First-principles data

Formula; Space group; Case; Functional; Remark; Result; observed
Y3Hf3TiN8; R-3m; -; r2SCAN meta-GGA; -; calculated band gap 0.0 eV; -
yttrium molybdenum oxide (Y₂MoO₅); C2/m; -; r2SCAN meta-GGA; -; net moment 0.0 μB/atom; -
cesium promethium telluride (CsPmTe₂); R3̄m; -; r2SCAN+rVV10; -; volume 41 Å³/atom; -
TaSrO₂N; P2₁2₁2₁; -; HSE06+D3; -; calculated band gap 2.1 eV; TaSrO2N (alloy, I4/mcm): band gap = 2.11 eV
FeMoB₂O₆; R3̄; -; r2SCAN+U; -; energy of formation -2.3 eV/atom; -
OsRe₂Zr₃Si₂B(010); Amm2; -; r2SCAN meta-GGA; -; surface energy 2.8 J/m2; -
calcium silver cadmium telluride (Ca₅Ag₁₂CdTe₁₂); P3̄1m; -; HSEsol; -; net moment 0.0 μB/atom; -
CdMgYKSeS₃; R3m; -; r2SCAN+rVV10; -; net moment 0.0 μB/atom; -
WC-type NbN; P6̄m2; dilute Cu impurity; r2SCAN meta-GGA; -; "heat of solution of Cu 2.56 eV; heat of solution of Cu at saturation 2.56 eV; change of volume by one atom of Cu -2.3 Å³; excess of the heat at saturation over that from the element 0.00 eV"; -
niobium carbide (Nb₅C₂); C2/c; He at an interstitial site; r2SCAN meta-GGA; -; "binding energy of one added He atom -3.00 eV; volume that one added He atom takes up 4.8 Å³; change of the cell's net moment with one He atom added 0.00 μB"; -
AgAlS2; Pna21; -; HSE06 hybrid DFT; -; calculated band gap 3.3 eV; AgAlS2 (chalcopyrite, I-42d): band gap = 3.13 eV
zirconium tantalum carbide (Zr₄Ta₉C₁₁); P3̄m1; -; r2SCAN meta-GGA; -; "shear modulus 184 GPa; Young's modulus 454 GPa"; -
AlGa₂Ni₄Si₄P; P4̄2m; -; revTPSS; -; calculated band gap 0.0 eV; -
SnSiSe4; I-4; -; the study of doping limits (r2SCAN+rVV10, against HSE06's band edges); -; p-type doping limit above the valence-band top -0.03 eV; -
Al₄LiFrSb₂Te₄; C2; -; r2SCAN+D4; -; net moment 0.0 μB/atom; -
CdHgSeS; R3m; -; HSE06 hybrid DFT; -; calculated band gap 0.7 eV; -
Ga₂Co₃WTa₂As; C222; -; HSE06 hybrid DFT; -; calculated band gap 1.0 eV; -
SrHf3N4; R-3m; -; r2SCAN meta-GGA; -; "density 10.99 g/cm³; energy above competing phases 15 meV/atom; cohesive energy 6.76 eV/atom; states at Fermi level 0.20 per eV per atom"; -
Ta-W-Pt compound TaWPt; P4/nmm; -; revTPSS; -; volume 16 Å³/atom; -
Ni₃TeO₆; Ia3̄; ion: O, by: vacancy, directions: 1; r2SCAN (on a learned potential's structures, which DFT didn't relax again where its forces were small, with any size correction from that potential's own relaxations); here with no correction for the supercell's size; migration barrier for O by vacancies along the easiest path 1.34 eV; -
VSrSi₂O₆; C2/c; He at an interstitial site; r2SCAN meta-GGA; -; change of the cell's net moment with one He atom added 0.00 μB; -
rhenium germanide (ReGe₂); I4/mmm; -; r2SCAN meta-GGA; -; net moment 0.0 μB/atom; -
lanthanum copper antimonide (La₃Cu₃Sb₄); I4̄3d; (211) face; r2SCAN meta-GGA; may be polar; surface energy 1.0 J/m2; -
ordered Rb₀.₅Na₁.₅O; R3̄m; -; r2SCAN+rVV10; -; volume 17 Å³/atom; -